DFT results

When Pt (Fm-3m) is measured, the C44 is 76.5 GPa (single crystal, 300 K), the Poisson's ratio is 0.377, the longitudinal speed of sound is 3.96 km/s (298 K), the transverse speed of sound is 1730 m/s (293 K) and the Debye temperature is 225 K (average value).
Task: estimate the r²SCAN result for Pt.
Answer: elastic constant C44 60.45 GPa, Poisson's ratio (Hill average) 0.408, longitudinal speed of sound in a polycrystal 4.033 km/s, transverse speed of sound in a polycrystal 1.587 km/s and elastic Debye temperature 215.6 K